[vdW-DF2] IrO2 (P42/mnm): E_f = -1.13 eV/atom [experiment: formation enthalpy = -243 kJ/mol (298 K, Barin thermochemical tables)]
[RPBE] orthorhombic NaSH (sodium sulfhydrate) (No. 57): E_f = -0.70 eV/atom [experiment: NaSH (R-3m): formation enthalpy = -236.4 kJ/mol (298 K)]
[DFT-r2SCAN] monoclinic Ta2VC3 (No. 15): E_f = -0.65 eV/atom
[optB88-vdW] VGe2Sb (P3m1) (remark: doubtful: it includes the strain energy of another functional's geometry): E_f = 0.33 eV/atom
[rVV10] tetragonal Sr2TiSnO6 (No. 123) (remark: doubtful: it includes the strain energy of another functional's geometry): E_f = -2.87 eV/atom
[PET-OMAD-S (machine-learned potential)] monoclinic ordered Sc0.5Al0.5N (No. 10): E_f = -1.65 eV/atom
[DFT-PBEsol] monoclinic ordered GaP0.4As0.2Sb0.4 (No. 8): E_f = -0.23 eV/atom
[DFT-PBE] orthorhombic ordered Ga0.25In0.75P0.25As0.75 (No. 38): E_f = -0.26 eV/atom
[DFT-PBEsol] As2O3 (arsenious oxide), free-standing 2D crystal: E_f = -1.23 eV/atom
[DFT-PBEsol] orthorhombic CsLuTi2O6 (No. 38) (remark: doubtful: it includes the strain energy of another functional's geometry): E_f = -2.91 eV/atom
[PET-OMAD-S (machine-learned potential)] trigonal Na2HgCl3 (No. 164): E_f = -1.23 eV/atom
[PBE+D3(BJ)] B2NP (P-6m2): E_f = 0.18 eV/atom